Calculated properties

Li₂CdBr₄ (Pmn2₁)
functional: evGW0 from r²SCAN
minimum direct band gap (evGW0): 6.28 eV

KSbO₂ (Pbcm)
functional: evGW0 from r²SCAN
minimum direct band gap (evGW0): 4.98 eV

half-Heusler TiIrSb
functional: evGW0 from r²SCAN
minimum direct band gap (evGW0): 2.25 eV
observed: smallest direct gap 2.4 eV (powder, diffuse reflectance)

InPS₄ (I4̄)
functional: evGW0 from PBE
minimum direct band gap (evGW0): 4.09 eV
observed: band gap 3.44 eV

orthorhombic MgSiN2 (Pna21)
functional: evGW0 from r²SCAN
minimum direct band gap (evGW0): 6.99 eV
observed: MgSiN2 (Pna21): smallest direct gap 6.35 eV (film, optical transmittance)

rock-salt zinc oxide (Fm3̄m)
functional: evGW0 from r²SCAN
minimum direct band gap (evGW0): 4.49 eV
observed: ZnO (P63mc): band gap 3.2 eV (300 K)

KNaLi₁₂S₇ (P6̄)
functional: evGW0 from r²SCAN
minimum direct band gap (evGW0): 6.23 eV

potassium aluminum tungstate (P3̄m1)
functional: evGW0 from r²SCAN
minimum direct band gap (evGW0): 7.97 eV